With LDA, we obtain for AuLi4 [I4/m, no. 87] a bulk modulus B_0 of 40 GPa.

Calculations on Ti3Co3Al2 [R32, no. 155] with N12 yield an electronic density of states near the Fermi level (within about 0.2 eV) of 0.983 states/eV per atom.

Calculations on CrPt6Cu [Fm-3m, no. 225] with LDA yield a magnetic moment of 0.25 μ_B/atom.

With HSE06, we obtain for Pd2In3 [P-3m1, no. 164] a theoretical band gap E_g of 0.00 eV.

Calculations on ZnSnSCl2 [Cmcm, no. 63] with HSE06 yield a theoretical direct gap E_g,dir of 3.377 eV.

With PBEsol, we obtain for Ga2AlAs3 [Cmc2_1, no. 36] (ε_[100] = -1%, uniaxial) a V/N of 22.9 Å³ per atom.

With LDA, we obtain for Pd4AuIn [C2/m] (+1.6% biaxial strain in the (001) plane, other dimensions held) an electronic density of states near the Fermi level (within about 0.2 eV) of 0.488 states/eV per atom.

Calculations on BeZn2SeTe2 [P3m1, no. 156] with HSE06 yield a V/N of 24.7 Å³ per atom.

Calculations on B8P6SbAs [Amm2] (-2.4% uniaxial strain along [001]) with r2SCAN yield a V/N of 12.4 Å³ per atom.

With GAM, we obtain for Pb6CdSnSe8 [P2/m, no. 10] a theoretical direct gap E_g,dir of 0.287 eV.

With PBEsol+D3(BJ), we obtain for a two-dimensional (2D) nanosheet of Sb2SeS2 a theoretical band gap E_g of 0.92 eV.

Calculations on distrontium cuprate (Sr2CuO3) [Immm, no. 71] with PBEsol yield a V/N of 14.3 Å³ per atom. Measurements on it find a volume of 14.54 Å³/atom (diffraction).

With r2SCAN+D3(BJ), we obtain for Sb8S9 [R-3m, no. 166] (ε_[1-100] = -0.8%, uniaxial) a unit-cell parameter c of 96.43 Å, a theoretical density of 4.910 g/cc, an average nearest-neighbor distance of 2.714 Å, a distance from sulfur to the closest atom in its first coordination shell of 2.645 Å, a longest center-to-vertex distance in the S coordination polyhedron of 2.894 Å and an average transverse strain of 0.328 %.

With r2SCAN, we obtain for Mg2Cd5STe6 [Cm] (-2% uniaxial strain along [010]) a longest center-to-vertex distance in the Cd coordination polyhedron of 2.847 Å and an average transverse strain of 0.667 %.

Calculations on IrCu2Al4 [Cmmm, no. 65] with LDA yield a V/N of 14.0 Å³ per atom.

Calculations on Ba2HfSTe2Se [Immm, no. 71] ((010) plane strained biaxially by +0.8%) with HSE06 yield a V/N of 32.7 Å³ per atom.